Simulation summary

When tetragonal OsZrSr3O7 (I4mm) is calculated with PBEsol, the volume is 13.8 Å³/atom.
We ran PBE on rhombohedral TiTaCSi (R3m) and found that its lowest optical phonon at the zone centre (negative if imaginary) is 143.3 cm⁻¹.
We ran GFN1-xTB (tight binding) on rhombohedral Bi2Se3 (R-3m) and found that its elastic constant C44 is 16.02 GPa and its Poisson's ratio (Hill average) is 0.331.
When rhombohedral VFeO3 (R3c) (+3% biaxial strain parallel to (0001)) is calculated with r²SCAN, the lattice constant a is 5.200 Å, the lattice constant c is 13.17 Å, the density is 4.999 g/cm³, the mean distance to the nearest neighbour is 1.974 Å, the shortest distance from Fe to its first shell of neighbours is 2.018 Å and the longest distance from Fe to its first shell of neighbours is 2.193 Å.
We ran LDA on ScAl3O6 (P-3m1) (at 12 GPa) and found that its mean electronic relative permittivity is 3.688.
When orthorhombic HfNbO4 (Cmmm) is calculated with MACE-MPA-0 (machine-learned potential), the lowest optical phonon at the zone centre (negative if imaginary) is 63.30 cm⁻¹.
When tetragonal CuLi2S2 (P-4m2) (P-4m2 ordered phase, 67% dissimilar pairs) is calculated with PBE, the lattice constant a is 3.828 Å, the lattice constant c is 5.920 Å, the density is 2.709 g/cm³ and the mean distance to the nearest neighbour is 2.381 Å.
When orthorhombic SnTiBa2O6 (Pmm2) (-0.5% biaxial strain parallel to (010)) is calculated with PBE, the calculated band gap is 1.71 eV.
We ran PET-OMat-S (machine-learned potential) on VMnAs (P4/nmm) (+2.25% biaxial strain in the (100) plane) and found that its volume is 14.5 Å³/atom. In experiments on unstrained VMnAs (P4/nmm), the volume is 14.97 Å³/atom (diffraction).
When orthorhombic VFeO4 (Cmmm) is calculated with PBEsol, the volume is 9.1 Å³/atom. When VFeO4 (Cmcm) is measured, the volume is 11.86 Å³/atom (diffraction).
When hexagonal La2O3 (P-3m1) (+2% biaxial strain parallel to (0001)) is calculated with PW91, the volume is 17.0 Å³/atom. In experiments on unstrained La2O3 (Ia-3), the volume is 18.62 Å³/atom (diffraction).
We ran HSE06@PBE on tetragonal SnCdO2 (P4mm) (cell parameters taken from MgSnO2) and found that its calculated smallest direct gap is 1.543 eV.